{"compound": "Cs2 Hg6 S7", "space_group": "P4₂nm", "method": "RPBE", "V/N [Å3/atom]": 31.4, "experiment": "volume = 27.62 Å³/atom (215 K, diffraction)"}
{"compound": "Pt2Si", "space_group": "I4/mmm", "method": "vdW-DF3-opt2", "formation energy from the elements [eV atom⁻¹]": -0.68, "experiment": "formation enthalpy = -213 kJ/mol, or -0.737 eV/atom (298 K)"}
{"compound": "3C-GaP", "method": "LAK", "polycrystalline shear modulus G [GPa]": 55.7, "polycrystalline Young's modulus E [GPa]": 137, "orientation-averaged Poisson's ratio": 0.231, "C11 [GPa]": 140, "C12 [GPa]": 56.9, "C13 [GPa]": 56.9, "experiment": "shear modulus = 55.3 GPa (isotropic average of measured elastic constants), Young's modulus = 140 GPa, Poisson's ratio = 0.31 (single crystal), C11 = 141.2 GPa (zincblende, single crystal, 300 K, n-type, 1-8e16 cm-3), C12 = 62.5 GPa (cubic, single crystal)"}
{"compound": "spinel CuV₂S₄", "method": "optB88-vdW", "cell parameter a [Å]": 9.847, "experiment": "a = 9.808 Å (spinel)"}
{"compound": "CsCl-type TlBr", "space_group": "Pm3̄m", "method": "HSEsol", "high-frequency dielectric constant": 5.73, "experiment": "electronic permittivity = 5.34 (cubic)"}
{"compound": "chalcopyrite CuAlSe₂", "method": "BEEF-vdW", "cell parameter a [Å]": 5.700, "c [Å]": 11.194, "experiment": "a = 5.617, c = 10.92 Å (chalcopyrite, 298 K)"}
{"compound": "Ca5(PO4)3F", "space_group": "P63/m", "method": "rVV10", "cell parameter a [Å]": 9.431, "c [Å]": 6.895, "experiment": "a = 9.38, c = 6.89 Å (H5_7 type)"}
{"compound": "zincblende BP", "space_group": "F4̄3m", "method": "PBEsol", "longitudinal sound velocity [km/s]": 11.4, "vT [km/s]": 7.37, "Debye temperature TD [K]": 1062, "experiment": "Debye temperature = 985 K"}
{"compound": "C15 ZrFe2", "space_group": "Fd-3m", "method": "r2SCAN+D3", "C33 [GPa]": 238, "C44 [GPa]": 97.8, "C66 [GPa]": 97.8}
{"compound": "Mn2 O4 Zn1", "space_group": "I4₁/amd", "method": "PBEsol", "V/N [Å3/atom]": 10.6, "experiment": "volume = 10.80 Å³/atom (diffraction)"}
{"compound": "pyrite-type ZnS₂", "method": "r2SCAN", "formation energy from the elements [eV atom⁻¹]": -0.51}
{"compound": "Cs1 H2 O4 P1", "space_group": "P2₁/m", "method": "r2SCANh", "formation energy from the elements [eV atom⁻¹]": -1.97, "experiment": "formation enthalpy = -374 kcal/mol (298 K)"}
{"compound": "C15 SmRh₂", "method": "B3LYP", "formation energy from the elements [eV atom⁻¹]": -0.90, "experiment": "formation enthalpy = -197 kJ/mol (by direct synthesis calorimetry)"}
{"compound": "half-Heusler HfCoSb", "method": "HSEsol", "formation energy from the elements [eV atom⁻¹]": -0.68}
{"compound": "Th3P4-type La₃S₄", "method": "BEEF-vdW", "formation energy from the elements [eV atom⁻¹]": -2.22, "experiment": "formation enthalpy = -401 kcal/mol (298 K)"}
{"compound": "B4 Mn3", "space_group": "Immm", "method": "r2SCAN", "formation energy from the elements [eV atom⁻¹]": -0.37, "experiment": "formation enthalpy = -236.4 kJ/mol (orthorhombic, 298 K)"}